Calculated properties

[r2SCAN+D3(BJ)] monoclinic LiSb3Se8 (P21/c, monoclinic), external pressure of 3 GPa: near-Fermi-level density of states (DOS, window half-width ≈ 0.4 eV) = 0.296 states/eV per atom
[PBE+D3(BJ)] hcp Mg (P63/mmc, hexagonal): near-Fermi-level density of states (DOS, window half-width ≈ 0.2 eV) = 0.391 states/eV per atom
[GW (G0W0 from PBE)] tetragonal PbSiS4 (P-4m2, tetragonal), in the unit cell of GeSiS4: computed band-gap energy = 0.9 eV
[MACE-MPA-0 (machine-learned potential)] monoclinic ordered Sc0.5In0.25Al0.25N (P2/m, monoclinic) (remark: without LO-TO splitting): ω_max(Γ) = 612 1/cm
[PBE] Pb2SbNbO6 (Amm2): maximum distance from O to its first-shell neighbors = 1.995 Å
[revTPSS] rhombohedral LiNbSe3 (R-3c, rhombohedral) (remark: doubtful: it includes the strain energy of another functional's geometry): enthalpy of formation = -0.7 eV/atom
[LDA] GaAl3Se6 (Cm): computed direct gap Eg,dir = 0.911 eV
[CHGNet 0.3.0 (machine-learned potential)] fcc Pt: cell volume per atom = 16 Å³/atom; vs measured: volume 15.09 Å³/atom (diffraction)
[SevenNet-0 (machine-learned potential)] monoclinic MgSnZn2O4 (C2/m, monoclinic): cell volume per atom = 12 Å³/atom
[AM05] orthorhombic ordered W0.5Mo0.5O3 (Amm2, orthorhombic), shear strain of +3.38% between the [010] and [001] directions: computed direct gap Eg,dir = 1.528 eV
[MACE-MPA-0 (machine-learned potential)] orthorhombic KNa2AuO2 (Imm2, orthorhombic): enthalpy of formation = -0.9 eV/atom
[r2SCAN] hexagonal ordered Ga0.5Al0.5N (P-6m2, hexagonal): enthalpy of formation = -0.9 eV/atom